{"formula": "scandium gallium telluride Sc5GaTe4", "sg": "I4/m", "case": "under 2 GPa", "xc": "r²SCAN", "volume [Å³ per atom]": 24.2}
{"formula": "WFeNi6", "sg": "P4/mmm", "case": "at 7.5 GPa", "xc": "PBEsol", "volume [Å³ per atom]": 10.8}
{"formula": "K2NiF4-type Ca2SiO4", "sg": "I4/mmm", "experiment": "Ca2SiO4 (P21/c): volume = 12.37 Å³/atom (diffraction)", "xc": "r²SCAN", "volume [Å³ per atom]": 10.6}
{"formula": "strontium potassium fluoride SrK6F8", "sg": "R-3", "xc": "PET-MAD-S 1.6 (machine-learned potential)", "volume [Å³ per atom]": 18.6}
{"formula": "ordered RuGe0.5Si0.5", "sg": "P21", "xc": "r2SCAN+rVV10", "volume [Å³ per atom]": 13.6}
{"formula": "yttrium oxide Y3O2", "sg": "R-3m", "xc": "PBEsol", "volume [Å³ per atom]": 17.3}
{"formula": "Zn8S6TeSe", "sg": "Pm", "xc": "Stillinger-Weber (force field)", "volume [Å³ per atom]": 21.4}
{"formula": "vanadium indium aluminum carbide V4InAlC2", "sg": "P-6m2", "xc": "PET-OMat-S (machine-learned potential)", "volume [Å³ per atom]": 12.8}
{"formula": "Na2CdSiSe3Te", "sg": "Cm", "case": "under 0.5 GPa", "xc": "SevenNet-l3i5 (machine-learned potential)", "volume [Å³ per atom]": 28.3}
{"formula": "C8H26Al2N4", "sg": "P-1", "xc": "rVV10", "remark": "doubtful: the cell isn't fully relaxed", "volume [Å³ per atom]": 8.2}
{"formula": "yttrium iron platinum silicide Y2FePt3Si4", "sg": "P-4m2", "xc": "r²SCAN", "volume [Å³ per atom]": 16.5}
{"formula": "Ag6AsPS6", "sg": "R3", "case": "under 1 GPa", "xc": "PBEsol", "volume [Å³ per atom]": 19.7}
{"formula": "intermetallic Pd7Al3", "sg": "C2/m", "xc": "r²SCAN", "volume [Å³ per atom]": 14.4}
{"formula": "BaYPt4", "sg": "F-43m", "xc": "MACE-MPA-0 (machine-learned potential)", "volume [Å³ per atom]": 20.4}
{"formula": "Zn2Cd3S3Se2", "sg": "R3m", "xc": "PBEsol", "volume [Å³ per atom]": 23.8}
{"formula": "MgSc2SiSe6", "sg": "R-3", "xc": "LDA", "volume [Å³ per atom]": 21.6}
{"formula": "Zn2Ge2PAs3", "sg": "P1", "xc": "CHGNet 0.3.0 (machine-learned potential)", "volume [Å³ per atom]": 23.0}
{"formula": "intermetallic Co2Ag2Ir3", "sg": "Cm", "xc": "r²SCAN", "remark": "doubtful", "volume [Å³ per atom]": 14.5}
{"formula": "Ag", "sg": "Im-3m", "case": "under 5 GPa", "experiment": "Ag (Fm-3m) at ambient pressure: volume = 16.87 Å³/atom (diffraction)", "xc": "LDA", "volume [Å³ per atom]": 15.6}
{"formula": "silver bismuth fluoride AgBi2F8", "sg": "C2/m", "case": "under 5 GPa", "xc": "r²SCAN", "volume [Å³ per atom]": 12.5}
{"formula": "C5H5Cl3Zr", "sg": "P21/m", "case": "under 1.5 GPa", "xc": "PET-OMAD-S+D3(BJ) (machine-learned potential)", "remark": "doubtful: it relaxed to a cell whose proportions differ from the given one's by over 8%", "volume [Å³ per atom]": 12.3}
{"formula": "Sc4As2PSe", "sg": "P4/mmm", "xc": "HISS", "volume [Å³ per atom]": 19.8}
{"formula": "hafnium niobium selenide HfNbSe4", "sg": "P-3m1", "xc": "optB88-vdW", "volume [Å³ per atom]": 24.5}
{"formula": "URh2Ga2", "sg": "Fmmm", "xc": "r²SCAN", "volume [Å³ per atom]": 17.8}